Simulation summary

compound; symmetry; case; functional; remark; result; measured
rocksalt LiBr; Fm-3m; -; LDA; -; volume 19 Å3/atom; volume 20.81 Å³/atom (diffraction)
Mg6Bi3Sb; Cm; -; PET-OMAD-S (machine-learned potential); -; enthalpy of formation -0.3 eV atom⁻¹; -
Zn2SSe; P-4m2; +1.5% biaxial strain in the (001) plane; PBEsol on HSE06 bands+SOC; -; "electron mobility (directional average, 300 K) 525.6 cm² V⁻¹ s⁻¹; mean electron mobility in the plane of strain at 300 K 524.2 cm² V⁻¹ s⁻¹; out-of-plane electron mobility at 300 K under in-plane strain 528.5 cm² V⁻¹ s⁻¹; hole mobility μh at 300 K (averaged over directions) 59.37 cm² V⁻¹ s⁻¹; 300 K average hole mobility in the plane of the applied strain 58.99 cm² V⁻¹ s⁻¹; μp normal to the strained plane at 300 K 60.13 cm² V⁻¹ s⁻¹"; -
Li2CN2; I4/mmm; +3.6% shear strain between [100] and [001]; PBEsol; doubtful; "κl,avg (300 K) 15.61 W m⁻¹ K⁻¹; c-axis κ_lat at 300 K 13.31 W m⁻¹ K⁻¹; mean κ_lat of the monoisotopic crystal at T = 300 K 15.89 W m⁻¹ K⁻¹"; -
NbMo3; Fm-3m; -; PBEsol; -; "density of states within about 0.4 eV of the Fermi energy 0.520 states/eV per atom; Hill shear modulus 112.3 GPa; Hill Young's modulus EH 294.1 GPa; Γ-point frequency of the computational cell's topmost phonon branch 249.4 cm⁻¹; ΔH_mix from the Im-3m end members Mo and Nb -86.77 meV per atom; VRH Poisson's ratio 0.309"; -
YScN2; P3m1; -; PBEsol; without LO-TO splitting; highest-frequency Γ mode without LO–TO splitting 547 cm⁻¹; -
MoP; P-6m2; -1.5% uniaxial strain along [11-20]; r²SCAN; without LO-TO splitting; highest-frequency Γ mode without LO–TO splitting 413 cm⁻¹; unstrained MoP (P-6m2): highest zone-centre phonon 409 cm⁻¹ (single crystal, Raman at room temperature)
LiSnP; P4/nmm; -; PBEsol; without LO-TO splitting; highest-frequency Γ mode without LO–TO splitting 345 cm⁻¹; -
chalcopyrite AgInS2; -; -; PBE0@PBE; -; calculated bandgap 2.1 eV; band gap 1.87 eV (chalcopyrite, direct)
K2Te; Fm-3m; +2% uniaxial strain along [001]; PW91; doubtful; direction-averaged hole mass mh (harmonic mean) 2.452 m0; -
Mg2Si; Fm-3m; -; GW (G₀W₀@PBE); -; calculated minimum direct band gap 2.449 eV; smallest direct gap 2.17 eV (roughly, at 77 K, by reflectivity)
InI; P63/mmc; on the lattice of LaI; PBEsol; -; ΘD (elastic) 153.4 K; -